DFT results

| Crystal | Symmetry | Case | experiment | Functional | Result |
|---|---|---|---|---|---|
| ZnAl2GeN4 | I-42m | Cl in an interstitial position | - | r2SCAN, against HSE06's band edges | donor transition level below the conduction band minimum 0.72 eV; acceptor level position above Ev 3.50 eV; ionisation energy of the defect's deepest level with respect to the closer band edge 1.53 eV |
| Cu2Ga2Te3S | C2 | - | - | r2SCAN meta-GGA | shear modulus G 30 GPa; E 78 GPa |
| NdLu2Ni9 | R-3m | - | - | r2SCAN meta-GGA | root-mean-square band velocity at EF 2.36 10⁵ m/s; plasma frequency along the a axis 2.72 eV; plasma energy along the b direction 2.72 eV; unscreened plasma frequency along c 2.82 eV |
| Mg7CdZn8Si16As32 | I-4 | - | - | r2SCANh | formation energy from the elements -0.34 eV/atom |
| Y4CO3 | Pm-3m | - | - | r2SCAN meta-GGA | V/N 14.5 Å³/atom |
| Sr2NdRuO6 | C2/m | - | - | r2SCAN+rVV10 | crystal density 5.99 g cm⁻³; energy relative to competing phases 19 meV per atom |
| K2Zn3S4 | Ibam | - | K2Zn3S4 (P2/c): band gap = 3.7 eV (powder, diffuse reflectance) | HSE06 hybrid DFT | calculated lowest direct bandgap 3.81 eV |
| MnPd3Pt4 | I4/mmm | - | - | r2SCAN meta-GGA | crystal density 15.97 g cm⁻³; energy relative to competing phases 7 meV per atom; cohesive energy Ec 5.05 eV/atom; density of states at the Fermi energy 0.97 per eV per atom |
| BiInS3 | P21/m | neutral S vacancy | - | r2SCAN+rVV10 | net moment change per monovacancy (ΔM_vac) 0.00 μB |
| Sr2SeS | R-3m | (10-14) slab | - | r2SCAN meta-GGA | ionization potential (IP) 4.69 eV |
| hexagonal ScRuSi | - | (10-11) slab | - | r2SCAN meta-GGA | surface energy γ 2.24 J m⁻² |
| Ba7Bi(O2)8 | P1 | - | - | PBE0 | formation energy from the elements -1.68 eV/atom |
| Hf5GaSn3 | P63/mcm | (11-22) surface | - | r2SCAN meta-GGA | surface energy γ 1.64 J m⁻² |
| Sr3Co(CN)3 | P63/m | - | - | r2SCAN meta-GGA | bulk modulus 66 GPa |
| ThCr2Si2-type SmIr2Si2 | - | - | - | r2SCAN meta-GGA | bulk modulus 180 GPa |
| Y3Pt5 | P-62m | - | - | r2SCAN meta-GGA | formation energy from the elements -1.26 eV/atom |